Simulation summary

PBE predicts that O8Si3Zr (Fmm2) (under uniaxial strain of -1% in the [001] direction) has a cell parameter a of 5.498 angstrom, a lattice parameter b of 13.08 angstrom, a length of lattice vector c of 13.89 angstrom, a density of 2.017 g/cm3, a ⟨d_NN⟩ of 1.649 angstrom and a minimum first-shell distance around O of 1.618 angstrom.

PBEsol predicts that C2SiTa (P3m1) (biaxial ε_∥ = +1.2%, (0001) plane) has a cell parameter a of 3.232 angstrom, a length of lattice vector c of 16.37 angstrom, a density of 7.841 g/cm3, a ⟨d_NN⟩ of 1.966 angstrom, a minimum first-shell distance around C of 1.902 angstrom and a longest C–X distance (X = first-shell neighbor) of 2.138 angstrom.

PBE+D3(BJ) predicts that Bi2STe2 (R-3m) (biaxial ε_∥ = +2.4%, (0001) plane) has a cell parameter a of 4.349 angstrom, a length of lattice vector c of 28.57 angstrom, a density of 7.508 g/cm3, a ⟨d_NN⟩ of 3.031 angstrom, a minimum first-shell distance around Te of 3.058 angstrom and a longest Te–X distance (X = first-shell neighbor) of 3.058 angstrom. In the lab, unstrained Bi2STe2 (tetradymite, R-3m) shows a = 4.238, c = 29.589 Å and a density of 7.3 g/cm³.

PBEsol predicts that hcp Ru (P63/mmc) (biaxial ε_∥ = -3.6%, (11-20) plane) has a cell parameter a of 2.640 angstrom, a length of lattice vector c of 4.090 angstrom, a density of 13.19 g/cm3, a ⟨d_NN⟩ of 2.552 angstrom, a minimum first-shell distance around Ru of 2.552 angstrom and a longest Ru–X distance (X = first-shell neighbor) of 2.769 angstrom. Experimentally, unstrained Ru (hcp, P63/mmc) has a density of 12.41 g/cm³ (298 K, uncertain). Experimentally, unstrained Ru (hexagonal, P63/mmc) has a = 2.706, c = 4.281 Å.

LDA predicts that AlIn3O6 (R3) (biaxial ε_∥ = -1.6%, (0001) plane) has a cell parameter a of 5.209 angstrom, a length of lattice vector c of 14.15 angstrom, a density of 7.003 g/cm3, a ⟨d_NN⟩ of 1.965 angstrom, a minimum first-shell distance around In of 2.073 angstrom and a longest In–X distance (X = first-shell neighbor) of 2.249 angstrom.

PBEsol predicts that an ultrathin sheet of MoSe4W has a cell parameter a of 3.269 angstrom, a lattice parameter b of 5.663 angstrom, a ⟨d_NN⟩ of 2.518 angstrom, a thickness between the outermost atoms of 3.338 angstrom, a minimum first-shell distance around W of 2.517 angstrom and a longest W–X distance (X = first-shell neighbor) of 2.522 angstrom.

PBEsol gives Ge2Ni3RuSi2 (Pm) (biaxial ε_∥ = -1%, (001) plane) a cell parameter a of 5.431 angstrom, a lattice parameter b of 3.072 angstrom, a length of lattice vector c of 6.099 angstrom, a density of 7.809 g/cm3, a ⟨d_NN⟩ of 2.325 angstrom and a minimum first-shell distance around Ge of 2.337 angstrom.

rev-vdW-DF2 predicts that GeS2Sn (Pmn21) has a cell parameter a of 3.848 angstrom, a lattice parameter b of 10.88 angstrom, a length of lattice vector c of 4.334 angstrom, a density of 4.676 g/cm3 and a ⟨d_NN⟩ of 2.557 angstrom.

PBEsol predicts that Zn4S3Se (P3m1) has a cell parameter a of 3.835 angstrom, a length of lattice vector c of 12.57 angstrom, a density of 4.530 g/cm3, a ⟨d_NN⟩ of 2.334 angstrom, a minimum first-shell distance around Zn of 2.316 angstrom and a longest Zn–X distance (X = first-shell neighbor) of 2.438 angstrom.

PBE predicts that CrMo2N4Nb (P2/m) has a cell parameter a of 4.921 angstrom, a lattice parameter b of 2.864 angstrom, a length of lattice vector c of 5.587 angstrom, a density of 8.283 g/cm3, a ⟨d_NN⟩ of 2.129 angstrom and an angle β between the conventional lattice vectors a and c of 90.20 °.

PBEsol predicts that RbLiF2 (C2/c) (+2.4% uniaxial strain along [100]) has a cell parameter a of 5.926 angstrom, a lattice parameter b of 11.06 angstrom, a length of lattice vector c of 7.723 angstrom, a density of 3.444 g/cm3, a ⟨d_NN⟩ of 2.075 angstrom and a minimum first-shell distance around Li of 1.822 angstrom. In the lab, RbLiF2 (C2/c) shows a = 5.83, b = 11.16, c = 7.86 Å (diffraction, on the paper's own axes).

PBE+U gives Fe2O15Sr5V3 (P-3m1) a cell parameter a of 5.564 angstrom and a length of lattice vector c of 11.57 angstrom.

PBEsol predicts that NiRuSi2 (P21) (biaxial ε_∥ = -2%, (001) plane) has a cell parameter a of 4.468 angstrom, a lattice parameter b of 4.510 angstrom, a length of lattice vector c of 4.650 angstrom, a density of 7.653 g/cm3, a ⟨d_NN⟩ of 2.352 angstrom and a minimum first-shell distance around Ni of 2.370 angstrom.

PBEsol gives NbP2Ta (Imm2) (biaxial ε_∥ = +2%, (001) plane) a cell parameter a of 3.373 angstrom, a lattice parameter b of 3.387 angstrom, a length of lattice vector c of 11.10 angstrom, a density of 8.797 g/cm3, a ⟨d_NN⟩ of 2.525 angstrom and a minimum first-shell distance around P of 2.525 angstrom.

PBE predicts that Ni3PtSi4 (Cmc21) (under uniaxial strain of +0.8% in the [010] direction) has a cell parameter a of 6.791 angstrom, a lattice parameter b of 11.62 angstrom, a length of lattice vector c of 5.311 angstrom, a density of 7.662 g/cm3, a ⟨d_NN⟩ of 2.325 angstrom and a minimum first-shell distance around Ni of 2.307 angstrom.

PBE+D3(BJ) gives MoReSe8W2 (Pm) (under uniaxial strain of -2.4% in the [100] direction) a cell parameter a of 5.772 angstrom, a lattice parameter b of 3.274 angstrom, a length of lattice vector c of 12.78 angstrom, a density of 8.850 g/cm3, a ⟨d_NN⟩ of 2.529 angstrom and a minimum first-shell distance around Mo of 2.486 angstrom.